Computed values

Calculations on the (1 1 0) face of LaPd$_{2}$GeSb (P4/nmm, #129) (4.5-Å-thick slab) with HSE12 yield a work function φ of 4.34 eV.
Calculations on the (0 1 0) face of Ba$_{2}$SbSnP (P2$_{1}$/m, #11) (4.6-Å-thick slab) with HSE06 yield a calculated bandgap of 0.86 eV.
With SOGGA, we obtain for the (11-20) face of K$_{3}$LaBr$_{6}$ (R-3, #148) (4.1-Å-thick slab) a CBM depth below vacuum of 3.23 eV.
Calculations on the (10-11) face of Ta$_{6}$Zn$_{7}$ (R-3m, #166) (4.3-Å-thick slab) with r²SCAN+SOC (remark: doubtful: it includes the strain energy of another functional's geometry) yield a surface formation energy of 2.45 J/m^2.
Calculations on the (0 1 0) face of La$_{3}$Ni$_{2}$Si$_{3}$ (Cmcm, #63) (10.9-Å-thick slab) with PBEsol yield a work function φ of 3.06 eV.
With PBEsol, we obtain for Cs$_{2}$CdPb (Cmcm, #63) a ΔE$_{f}$ of -0.18 eV/atom.
Calculations on a neutral boron interstitial defect ($\mathrm{B_{i}}$) in MgNi$_{4}$Zn (F-43m, #216) (24-atom simulation cell) with SCAN+rVV10 yield a DOS within ~0.4 eV of E$_{F}$ of 0.851 states/eV per atom.
With HSE06, we obtain for the (11-20) face of YScCSe (P6$_{3}$mc, #186) (5.4-Å-thick slab) a calculated bandgap of 1.08 eV.
With WC, we obtain for Ag3SiTe4 (Pmn21) a DOS within ~0.4 eV of E$_{F}$ of 0.490 states/eV per atom.
With rVV10, we obtain for 4H-CdBr$_{2}$ a direction-averaged hole mass m$_{h}$ (harmonic mean) of 3.106 m_0.
Calculations on Hf$_{2}$AlGa$_{5}$ (Cmmm, #65) with HSE06 yield a calculated bandgap of 0.00 eV.
With r2SCAN, we obtain for a neutral vacant copper site ($\mathrm{Va_{Cu}}$) (site 4 of 6) in Cu$_{11}$Ga$_{3}$ (Pm, #6) (28-atom simulation cell) a DOS within ~0.4 eV of E$_{F}$ of 0.296 states/eV per atom.
Calculations on a neutral vacant zinc site ($\mathrm{Va_{Zn}}$) in SrZn$_{3}$Ga$_{2}$ (P6/mmm, #191) (36-atom simulation cell) with r2SCAN yield a mean radial displacement of the defect's first coordination shell (positive outward) of -0.077 Å and a maximum atomic displacement in the host lattice of 0.183 Å.
With r2SCAN, we obtain for silicon substituting for nitrogen ($\mathrm{Si_{N}}$) (site 2 of 2) in Mg$_{3}$HfTi$_{2}$N$_{6}$ (C2/m, #12) (1-in-18 replacement) a total spin magnetic moment of the cell of 1 Bohr magnetons and a maximum local spin moment of 0.295 Bohr magnetons.
With HSE06, we obtain for Te substituting for Bi (next to 4 Bi and 4 La) in LaGaBi2 (P6/mmm) (1 in 24) a DOS within ~0.4 eV of E$_{F}$ of 0.213 states/eV per atom.
With AM05, we obtain for tellurium substituting for arsenic ($\mathrm{Te_{As}}$) (next to 3 Ga and 1 In) in InGa$_{2}$PAs$_{2}$ (Cm, #8) (1-in-12 replacement) a calculated widest gap in the density of states around E$_{F}$ of 0.312 eV and a calculated E$_{LUMO}$ − E$_{HOMO}$ of 0.000 eV.
With PBEsol, we obtain for Au$_{5}$Zn$_{4}$Al (P4/mmm, #123) a ΔE$_{f}$ of -0.25 eV/atom.
Calculations on a neutral vacant indium site ($\mathrm{Va_{In}}$) (site 3 of 3) in Sc$_{5}$In$_{3}$N$_{8}$ (Pmmm, #47) (32-atom simulation cell) with LDA (remark: doubtful: the moment doesn't fit the electron count, so bands are partly filled on this k-mesh) yield a total spin magnetic moment of the cell of 0.653 Bohr magnetons and a maximum local spin moment of 0.055 Bohr magnetons.
With PBEsol, we obtain for Cd substituting for Fe in Cs2RbFeF6 (Fm-3m) (1 in 4) a cell parameter a of 9.274 Å, a ⟨d⟩ from the doped site to its 6 NNs of 2.221 Å and a relative change in volume per atom of 2.938 %.
With HSE06, we obtain for the (010) surface of Al3BNP3 (Cm) (5.2 Å film) a surface formation energy of 0.80 J/m^2.
Calculations on the (11-20) face of Ga$_{4}$NP$_{2}$Sb (P3m1, #156) (3.8-Å-thick slab) with HSE06 yield a calculated minimum vertical band gap of 2.678 eV.
With PBEsol+SOC, we obtain for the (100) surface of EuTiO3Cl (C2/m) (9.3 Å film) a total magnetic moment per atom of 0.99 μB per atom.
Calculations on the (0 1 0) face of NbVO$_{5}$ (P2$_{1}$/m, #11) (7.4-Å-thick slab) with r²SCAN+D3(BJ) yield a surface formation energy of 0.75 J/m^2.
Calculations on a (11-20) surface slab of NaAcTe$_{2}$ (approximately 9 Å thick, {110} in cubic notation) with HSEsol yield a calculated minimum vertical band gap of 2.355 eV.
Calculations on the (0 1 0) face of BaPtAuBiSb (P2$_{1}$/m, #11) (7.2-Å-thick slab) with SevenNet-l3i5 (machine-learned potential) yield a surface formation energy of 0.40 J/m^2.
Calculations on sodium substituting for vanadium ($\mathrm{Na_{V}}$) in alpha-V$_{2}$O$_{5}$ (Pmmn, #59) (1-in-8 replacement) with PBEsol yield a calculated widest gap in the density of states around E$_{F}$ of 1.262 eV and a calculated E$_{LUMO}$ − E$_{HOMO}$ of 1.262 eV. Experimentally, undoped V2O5 (orthorhombic layered (Pmmn)) has an optical gap of 2.3 eV (single crystal, 300 K, transmission EELS).
With PBEsol, we obtain for a neutral carbon interstitial defect ($\mathrm{C_{i}}$) in YCu$_{3}$O$_{4}$ (Pm-3n, #223) (32 atoms per supercell, pure elements as reference) a defect formation energy of 3.60 eV.
Calculations on Co2Zr2TiGe4 (Cm) with PET-OMat-S (machine-learned potential) yield a speed of sound (shear waves, polycrystal) of 2.841 km/s and a θ$_{D}$ from elastic constants of 375.5 K.
With PBEsol, we obtain for Zr$_{4}$CoPt (P4/mcc, #124) a calculated bandgap of 0.00 eV.
With PBEsol, we obtain for aluminum substituting for platinum ($\mathrm{Al_{Pt}}$) in Hf$_{4}$PtPd (P4/mmm, #123) (1-in-4 replacement) a ΔE$_{sub}$ of 1.83 eV.
Calculations on the (1 1 0) face of Nb$_{4}$RhPt$_{3}$ (P4/mmm, #123) (9.9-Å-thick slab) with r²SCAN+SOC (remark: doubtful: it includes the strain energy of another functional's geometry) yield a surface formation energy of 2.55 J/m^2.
With HSE06, we obtain for aluminum substituting for iron ($\mathrm{Al_{Fe}}$) (site 2 of 3) in Fe$_{5}$Pt$_{4}$Ni$_{7}$ (Pmmm, #47) (dopant: Al, 20%) a DOS within ~0.4 eV of E$_{F}$ of 0.210 states/eV per atom, a spin polarization ratio near the Fermi energy of -18.59 %, a total spin magnetic moment of the cell of 20.21 Bohr magnetons and a maximum local spin moment of 3.610 Bohr magnetons.